Compound	Symmetry	System	Functional	Remark	Result	experimental value
YScInN3	I4mm	-	PBEsol0	-	calculated band gap 2.4 eV	-
vanadium(III) oxyfluoride	No. 14	uniaxially strained by +0.5% along [001]	PBEsol	-	lattice parameter a 5.058 Å; b 4.830 Å; lattice parameter c 5.012 Å; crystallographic density D_x 4.761 g cm⁻³; average nearest-neighbour interatomic distance 2.012 Å; minimum first-shell coordination distance d_min of O 1.988 Å	unstrained VOF (rutile, P42/mnm): density = 4.46 g/cm³ (directly observed density)
high cristobalite (silica)	-	under biaxial strain of +1% in the (111) plane	PET-OMAD-S+D3(BJ) (machine-learned potential)	without LO-TO splitting	top zone-centre optical mode 1171 1/cm	unstrained SiO2 (rutile (stishovite), P42/mnm): highest zone-centre phonon = 967 cm⁻¹ (Raman scattering)
Hg2SSe	Amm2	-	LDA	-	DOS within ~0.2 eV of E_F 0.342 states/eV per atom; mean magnitude of the group velocity on the Fermi surface 5.186 10⁵ m/s	-
GaSbSeTe2	-	sheet	HSE06	-	calculated E_g^dir 1.198 eV	-
HfS3	-	sheet, +0.8% biaxial strain in its plane	HSE06	-	VBM depth below vacuum 6.5 eV	-
LaYH6O6	P-6	on the lattice of YInH6O6	PBE	-	directional harmonic mean hole mass ⟨1/m_h*⟩⁻¹ 1.015 m0	-
gallium selenide	-	two-dimensional (2D) nanosheet, biaxially strained in plane by +1%	r2SCAN	-	strain energy per atom 1.667 meV/atom; average in-plane stress (tensile positive) 0.972 N/m	-
tausonite (strontium titanate)	-	-	LDA	-	m_e* 0.55 m0	electron mass = 1.5 mₑ (a cyclotron mass, at a low temperature, by quantum oscillations, on electron-doped single crystals)
Zn2SnSiO6	R3	+3% biaxial strain in the (0001) plane	PBE	-	ε_zz (z normal to the (0001) plane) -0.989 %	-
InFeHf	No. 11	-	PBE	-	enthalpy of formation -0.1 eV per atom	-
LaYSc2O6	R3	-	PBE	doubtful: it includes the strain energy of another functional's geometry	enthalpy of formation -3.4 eV per atom	-
CuLi2TeS3I	No. 8	under biaxial strain of +2% in the (010) plane, other dimensions fixed	PBE+D3	-	directional harmonic mean hole mass ⟨1/m_h*⟩⁻¹ 0.765 m0	-
rock-salt ZrN	Fm-3m	-	LDA	-	volume 12 A^3/atom	volume = 11.99 Å³/atom (diffraction)
Li3Te4TaO12	No. 1	-	PBE	-	directional harmonic mean hole mass ⟨1/m_h*⟩⁻¹ 2.622 m0	-
ordered Al0.5Ga0.5P	No. 156	-	PBE+D3(BJ)	-	directional harmonic mean hole mass ⟨1/m_h*⟩⁻¹ 0.311 m0	-
SiGe	R3m	-	AM05	-	m_e* 0.26 m0	-
xenotime YPO4	I41/amd	+6.75% shear strain between [100] and [001]	r2SCAN	-	calculated band gap 6.5 eV	unstrained YPO4 (I41/amd): optical gap = 8.55 eV (powder, 7 K, exciton peak in VUV luminescence excitation spectrum)
CuCoSi2	No. 26	under biaxial strain of -1% in the (001) plane	PBE	-	DOS within ~0.2 eV of E_F 0.294 states/eV per atom	-
Mo2As2O	No. 166	uniaxially strained by +3% along [0001]	r2SCAN	-	lattice parameter a 4.239 Å; lattice parameter c 19.77 Å; crystallographic density D_x 5.794 g cm⁻³; average nearest-neighbour interatomic distance 2.115 Å; average transverse strain -0.191 %	-
EuPdCdIn	F-43m	-	MACE-MPA-0 (machine-learned potential)	-	softest optical mode frequency at q = 0 (negative if unstable) 42.19 1/cm	-
ZnSiN2	R3m	-2.25% uniaxial strain along [11-20]	PBEsol	-	volume 10 A^3/atom	-
PdPtSi	No. 156	-	MACE-MPA-0 (machine-learned potential)	-	volume 15 A^3/atom	-
MgIn3	Cmmm	-	PBEsol	doubtful: the k-mesh, or the interpolation on it, may be too coarse	DOS within ~0.2 eV of E_F 0.410 states/eV per atom; mean magnitude of the group velocity on the Fermi surface 10.03 10⁵ m/s	-